Computed values

According to DFT (PBEsol), Li2ThGeS4 [P2/m] has a direction-averaged optical dielectric constant of 8.105 and a static refractive index n(0) averaged over directions of 2.847. At the MACE-MPA-0 (machine-learned potential) level, rhombohedral ordered ZrAs0.5P0.5 [#160] shows an enthalpy of formation of -1.27 eV per atom. According to mBEEF, tetragonal Si7C [#115] has a theoretical bandgap of 0.00 eV. At the DD-PBE0 level, triclinic GePb2Si2C4Sn [#1] (+0.5% uniaxial deformation along [001]) shows a theoretical minimum direct band gap of 0.939 eV. According to DFT (r2SCAN), β-gallium selenide (+1% (10-10) biaxial strain) has a theoretical bandgap of 1.52 eV. Measurements on unstrained GaSe (P63/mmc) find a band gap of 2.0 eV. At the r2SCAN-L level, MgCd2HgSe4 [P3m1] shows an enthalpy of formation of -0.74 eV per atom. At the r2SCAN+rVV10 level, monoclinic ZnNbI4 [#12] shows an enthalpy of formation of -0.65 eV per atom. At the r2SCAN+SOC level, trigonal Ag2CaBaAs2 [#164] (-1% (11-20) biaxial strain) shows a V/N of 24.5 Å^3/atom. At the rVV10 level, monoclinic TaB2F8 [#12] shows a softest optical mode frequency at q = 0 (negative if unstable) of 50.09 cm⁻¹. According to hybrid DFT (HSE06), rhombohedral LuCaSeS [#160] has a bulk modulus B of 74 GPa. According to DFT (r2SCAN), trigonal MoVSi4C6 [#156] has a density of states N(E) averaged over approximately EF ± 0.4 eV of 0.324 states/eV per atom. At the DFT (PBEsol) level, aluminum nitride (-1.2% (10-10) biaxial strain) shows a softest optical mode frequency at q = 0 (negative if unstable) of 234.8 cm⁻¹, a mean phonon thermal conductivity κph at a temperature of 300 K of 338.7 W/m-K, a phonon thermal conductivity perpendicular to the c-axis at 300 K of 346.8 W/m-K, a lattice thermal conductivity κL along c at 300 K of 322.7 W/m-K and an orientation-averaged phonon thermal conductivity at 300 K for isotopically pure material of 339.1 W/m-K. Measurements on unstrained AlN (P63mc) find a thermal conductivity of 260 W/(m K) (ceramic, >99.8% purity), a thermal conductivity of 285 W/(m K) (295 K) and a thermal conductivity of 170 W/(m K) (packaging ceramic).